First-principles data

| Compound | Symmetry | Case | Functional | Computed bandgap [eV] | measured |
|---|---|---|---|---|---|
| Cl2HfK4Te3 | No. 11 | - | r²SCAN+rVV10 | 0.99 | - |
| CaLi2S2 | No. 164 | - | HSE06 | 4.37 | - |
| lithium ruthenate | No. 12 | - | r²SCAN | 0.00 | Li2RuO3 (monoclinic dimerized honeycomb (valence bond crystal), P21/m): band gap 0.11 eV (single crystal, 300 K, infrared reflectance with Tauc-Lorentz fit) |
| cadmium metaniobate | No. 147 | - | HSE06 | 4.91 | - |
| GeLu2S4 | No. 12 | - | HSE06 | 2.36 | - |
| Br3LiRa | No. 140 | - | HSE06 | 4.92 | - |
| AgLi2NaSe2 | No. 72 | - | HSE06 | 3.10 | - |
| CaIn4P4 | P63mc | no spin | r²SCAN | 0.96 | - |